Simulation summary

Crystal, Space group, System, Method, Volume per atom [Å^3/atom], experiment
SnSe2, P63/mmc, -, PBE+D3(BJ), 24.4, SnSe2 (P-3m1): volume 25.64 Å³/atom (diffraction)
TaReS2Se2, "P3m1, no. 156", -, r2SCAN+rVV10, 20.0, -
Hg3S2Te, "I-4m2, no. 119", -, WC, 28.6, -
ordered Mg0.5Cd0.5Se0.25Te0.75, "Pmmm, no. 47", -, DFT-LDA, 25.1, -
ordered Zr0.5Ti0.5S2, "P-3m1, no. 164", -, DFT-LDA, 19.1, -
VMo4Si10, "I4/mmm, no. 139", +1.6% uniaxial strain parallel to [001], PET-OMAD-S (machine-learned potential), 13.3, -
SrMgH4, "P4/mmm, no. 123", -, PET-MAD-S 1.6 (machine-learned potential), 12.3, -
MgSiO3, "C2/m, no. 12", ε_biax = -3% in the (100) plane, DFT-LDA, 9.4, unstrained MgSiO3 (Pbca): volume 10.41 Å³/atom (diffraction)
alpha-quartz SiO2, P3221, -1.6% biaxial strain in the (0001) plane, PET-OMat-S (machine-learned potential), 12.9, "unstrained SiO2 (P3221): volume 12.56 Å³/atom (298 K, diffraction)"
PbCaSn2O6, "P4/mmm, no. 123", 8 GPa, DFT (PBE), 13.1, -
ordered W0.5Mo0.5SeTe, "P-6m2, no. 187", -, PBE+D3(BJ), 21.8, -
ordered Sn0.125Si0.375Ge0.5, "Amm2, no. 38", ε_biax = -1% in the (010) plane, DFT-LDA, 22.4, -
Ge2SiN4, P21/m, +2.4% biaxial strain in the (001) plane, PET-OMAD-S+D3(BJ) (machine-learned potential), 11.9, -
ZnSn3O4, "P4mm, no. 99", -, optB88-vdW, 17.8, -
InAuS3, "C2/c, no. 15", -, DFT (PBE), 23.1, -
Ba2TiSnO6, "Fm-3m, no. 225", -, PBE+U, 13.9, -
Sc2Ge2Te5, "P-3m1, no. 164", -, rev-vdW-DF2, 28.5, -
SiWO5, Pm, -, MACE-MPA-0 (machine-learned potential), 14.1, -
CsCl-type RuSi, Pm-3m, -, DFT (PBE), 12.7, -
VO2, "I4/m, no. 87", opposite spins on successive (001) layers, DFT (PBE), 12.3, VO2 (P21/c): volume 9.84 Å³/atom (diffraction)
Y6AlN7, "C2/m, no. 12", -, r2SCAN+rVV10, 13.8, -
Co9Cu5, P3m1, -, DFT (PBEsol), 10.7, -
Na4MgAu, "I422, no. 97", -, DFT (PBEsol), 27.7, -
Tl2SiF6, "Fm-3m, no. 225", -, DFT (PBEsol), 16.6, -
wurtzite AlSb, -, -, PBEsol+D3, 29.2, AlSb (F-43m): volume 28.86 Å³/atom (diffraction)
Al2TeS, Fmmm, at 1 GPa, DFT (PBEsol), 22.8, -
hcp Rh, -, 3 GPa, GFN1-xTB (tight binding), 14.2, Rh (Fm-3m) at ambient pressure: volume 13.75 Å³/atom (diffraction)
Lu2ScAlO6, R-3, -, SevenNet-l3i5 (machine-learned potential), 11.5, -
ordered Zr0.6Ti0.4O2, "I4/mmm, no. 139", 3 GPa, rigid-ion Morse (force field), 10.5, -
Pt3CoSi4, "P2_1/m, no. 11", ε_biax = +1% in the (010) plane, DFT-LDA, 13.9, -
Re3B, "Cmcm, no. 63", 8 GPa, PET-OMAD-S (machine-learned potential), 12.0, Re3B (Cmcm) at ambient pressure: volume 12.21 Å³/atom (diffraction)
LaYN2, "P4/mmm, no. 123", -, DFT-LDA, 16.1, -